FePd (Pm-3m) was studied in PBEsol (remark: not the ground state), where its volume per atom equals 13.5 Å³/atom.
Within optB88-vdW, γ-indium monoselenide is found to have an elastic tensor component C44 of 9.32 GPa and a ν_VRH of 0.276.
Rb2CdHfSe4 (#187) (biaxially strained by +1.5% in the (0001) plane) was studied in PET-OMAD-S (machine-learned potential), where its volume per atom equals 33.4 Å³/atom.
Within r²SCAN, NiFe2 (#225) is found to have a net spin moment of 2.28 μ_B/atom.
BaAg2TiSe4 (#23) (biaxially strained by -2% in the (010) plane) was studied in PBEsol, where its maximum distance from Se to its first-shell neighbors equals 2.517 Å and its out-of-plane strain ε⊥ for the (010) orientation equals 2.633 %.
Within r²SCAN, MgZnSi2O6 (C2/c) (+0.75% shear strain between [100] and [010]) is found to have a strain energy Es of 0.131 meV per atom and a shearing stress of 0.497 GPa.
Within MACE-MPA-0 (machine-learned potential), Al3P2As (#156) (remark: without LO-TO splitting) is found to have a highest phonon wavenumber at q = 0 (without LO–TO splitting) of 430 cm⁻¹.
Mg3ZnO4 (#65) (biaxially strained by -1.2% in the (001) plane) was studied in MACE-MPA-0 (machine-learned potential), where its volume per atom equals 9.6 Å³/atom.
SnGe2SiO8 (Immm) was studied in rigid-ion Morse (force field), where its G_VRH equals 140.4 GPa, its polycrystalline Young's modulus (Hill) equals 359.0 GPa, its maximum phonon frequency at Γ (simulation cell) equals 967.8 cm⁻¹ and its energy relative to the ordered Cmmm structure equals -0.599 meV per atom.
BPO4 (P1) (-3% biaxial strain in the (001) plane) was studied in PBEsol, where its volume per atom equals 9.5 Å³/atom. Experiment gives unstrained BPO4 (P3121) a volume of 9.48 Å³/atom (diffraction).
ScGaN2 (#33) was studied in PBEsol, where its volume per atom equals 12.7 Å³/atom.
Bi2Te3 (R-3m) was studied in PBE+D3(BJ), where its volume per atom equals 33.6 Å³/atom. Measurements on Bi2Te3 (R-3m) find a volume of 33.87 Å³/atom (diffraction).
Within PET-OMat-S+D3(BJ) (machine-learned potential), KLaO2 (R-3m) (+3.6% biaxial strain in the (10-10) plane) is found to have a lowest zone-center optical phonon frequency (negative if imaginary) of 70.57 cm⁻¹.
WMoO4 (#65) was studied in RPBE, where its electronic density of states near the Fermi level (within about 0.2 eV) equals 0.320 states/eV per atom.
Within PBE, Cu2ScAlO4 (#10) is found to have a me* of 0.68 mₑ.
Within PBE, 2H-zinc sulfide (initially wurtzite) is found to have a calculated density of 4.016 g/cc, a mean nearest-neighbour distance of 2.355 Å, an a of 3.843 Å, a unit-cell edge length c of 6.302 Å and a smallest separation between any zinc atom and another atom of 2.355 Å. In the lab, it shows a density of 4.09 g/cm³ (wurtzite 2H, X-ray density) and a = 3.82, c = 6.25 Å (wurtzite).
chalcopyrite MgSiP2 (I-42d) was studied in SevenNet-l3i5 (machine-learned potential), where its lowest zone-center optical phonon frequency (negative if imaginary) equals 120.7 cm⁻¹.
Within PBE, HgZnS2 (P3m1) (remark: without LO-TO splitting) is found to have a highest phonon wavenumber at q = 0 (without LO–TO splitting) of 307 cm⁻¹.
Within revPBE, A15 Mo3Si (Pm-3n) is found to have an electronic density of states near the Fermi level (within about 0.2 eV) of 0.448 states/eV per atom.
Cd2Hg2S3Se (R3m) was studied in Stillinger-Weber (force field), where its B0 equals 62 GPa.
Within HSE06@PBE, Mo2S2SeTe (#156) (biaxially strained by +1.5% in the (0001) plane) is found to have a calculated band gap of 0.85 eV.
Within LDA, KIn2CP (#99) (remark: doubtful: it relaxed to a cell whose proportions differ from the given one's by over 8%) is found to have an electronic density of states near the Fermi level (within about 0.2 eV) of 0.253 states/eV per atom.
Within LDA, Zn4S3Se (#156) is found to have a volume per atom of 19.5 Å³/atom.
Mg3CdO4 (#221) was studied in PBEsol, where its static dielectric constant equals 18.1.
A sheet of CdBi2SnS6 was studied in PBEsol, where its mean nearest-neighbour distance equals 2.553 Å, its height difference Δz between the highest and lowest atoms equals 4.404 Å, its a equals 6.553 Å and its mean bond length between the Bi site and its 4 nearest neighbours equals 2.755 Å.
A sheet of Bi2InSbS6 was studied in PBE0@PBE (remark: doubtful), where its VBM depth below vacuum equals 6.81 eV.
ZrTaW2Si8 (#21) (-2% uniaxial strain parallel to [100]) was studied in r²SCAN, where its electronic density of states near the Fermi level (within about 0.4 eV) equals 0.335 states/eV per atom.
HfSi4CGe4 (R3m) was studied in rev-vdW-DF2, where its electronic density of states near the Fermi level (within about 0.2 eV) equals 0.514 states/eV per atom.
LiPdGa2 (#225) (biaxially strained by +1.6% in the (001) plane) was studied in r²SCAN, where its electronic density of states near the Fermi level (within about 0.2 eV) equals 0.219 states/eV per atom, its average electron speed at the Fermi level equals 10.90 10⁵ m/s, its strain energy Es equals 1.578 meV per atom and its mean in-plane stress σ∥ (positive = tensile) equals 1.182 GPa.
Mo2AsP (#187) was studied in PBEsol, where its electronic density of states near the Fermi level (within about 0.2 eV) equals 0.427 states/eV per atom, its average electron speed at the Fermi level equals 5.774 10⁵ m/s, its G_VRH equals 128.7 GPa, its polycrystalline Young's modulus (Hill) equals 323.0 GPa, its elastic tensor component C11 equals 325.8 GPa and its elastic tensor component C12 equals 125.3 GPa.
NiBi4 (#125) was studied in r²SCAN, where its density of states at the Fermi level equals 0.458 states/eV per atom.
Within PBEsol, a sheet of In2SeS (+1.2% biaxial strain in its plane) (remark: without LO-TO splitting) is found to have a highest phonon wavenumber at q = 0 (without LO–TO splitting) of 268 cm⁻¹.